At the r²SCAN level, La3GaO6 (lanthanum gallium oxide) (space group Cmc2_1, No. 36) shows a magnetic moment of 0.00 μB/atom.

According to r²SCAN, Na6PbO5 (space group I4mm) has a magnetic moment of 0.00 μB/atom.

According to r²SCAN, Cs2Al2Sb2O7 (space group P-3m1, No. 164) has a magnetic moment of 0.00 μB/atom.

According to r²SCAN, K2SrBe2F8 (potassium strontium beryllium fluoride) (space group R-3m, No. 166) has a magnetic moment of 0.00 μB/atom.

According to r2SCAN+rVV10, Hg2SnSiAs4 (space group I-4, No. 82) has a magnetic moment of 0.00 μB/atom.

At the r²SCAN level, Ba2SiS4 (space group Pnma) shows a magnetic moment of 0.00 μB/atom.

According to r2SCAN+rVV10, Al2SeS2 (space group I4_1md, No. 109) has a magnetic moment of 0.00 μB/atom.

According to r2SCAN+U, MnSbO3 (space group Pnma, No. 62) has a magnetic moment of 0.00 μB/atom.

At the r²SCAN level, Ba2HgTeO6 (space group C2/m) shows a magnetic moment of 0.00 μB/atom.

According to r²SCAN, K2BaF4 (potassium barium fluoride) (space group I4_1/amd, No. 141) has a magnetic moment of 0.00 μB/atom.

At the r²SCAN level, Cu3AlS4 (copper aluminum sulfide) (space group I-42m, No. 121) shows a magnetic moment of 0.00 μB/atom.

At the r²SCAN level, AlZrN2 (aluminum zirconium nitride) (space group R-3m, No. 166) shows a magnetic moment of 0.00 μB/atom.

At the r²SCAN level, GeSi2O6 (space group C2/c, No. 15) shows a magnetic moment of 0.00 μB/atom.

At the r²SCAN level, MnIr2Al4 intermetallic (space group R-3m, No. 166) shows a magnetic moment of 0.48 μB/atom.

At the r2SCAN+rVV10 level, AgCrSe2 (space group R3m) shows a magnetic moment of 0.00 μB/atom. In experiments on it, the saturation moment per atom is 0.7 μB (hexagonal delafossite-type, polar R3m, single crystal, in a saturating field, pulsed-field magnetization).

At the HSE level, KCu2AsS3 (space group P-1) shows a magnetic moment of 0.00 μB/atom.

According to r²SCAN, Zr5Si3H (space group P6_3/mcm, No. 193) has a magnetic moment of 0.00 μB/atom.

At the r²SCAN level, Mn2Rh3Al (space group Cmmm) shows a magnetic moment of 0.00 μB/atom.

According to r²SCAN, RhHg4 intermetallic (space group Im-3m, No. 229) has a magnetic moment of 0.00 μB/atom.

At the r²SCAN level, Sc3Ir4In intermetallic (space group R-3m, No. 166) shows a magnetic moment of 0.00 μB/atom.

At the r2SCAN+rVV10 level, Heusler ScCu2In shows a magnetic moment of 0.00 μB/atom.

At the r²SCAN level, Li4Ge3 (lithium germanide) (space group C2/m, No. 12) shows a magnetic moment of 0.00 μB/atom.

At the r2SCAN+rVV10 level, WC-type ZrSe (space group P-6m2, No. 187) shows a magnetic moment of 0.00 μB/atom.

According to r2SCAN+U, Na3MoO4 (sodium molybdenum oxide) (space group Pmn2_1, No. 31) (remark: the magnetic order is undecided) has a magnetic moment of 0.12 μB/atom.